Computed values

| formula | space group | system | measured | theory | result |
|---|---|---|---|---|---|
| ordered Zr0.5Ti0.5O2 | No. 119 | -2% biaxial strain in the (001) plane | - | DFT (LDA) | V/N 12 A^3/atom |
| Ge2SnTiO6 | No. 38 | - | - | DFT-PBE | lowest Γ-point phonon frequency excluding acoustic modes (imaginary reported as negative) -194.9 cm^-1; ε_∞ (isotropic average) 5.778 |
| ilmenite-type MgGeO3 | R-3 | - | MgGeO3 (Pbca): optical gap 5.68 eV (polycrystal, 295 K, diffuse reflectance) | r²SCAN+rVV10 | computed E_g (direct) 4.429 eV |
| Li3NbS4 | No. 215 | - | - | DFT-PBEsol | bulk modulus B_0 11 GPa |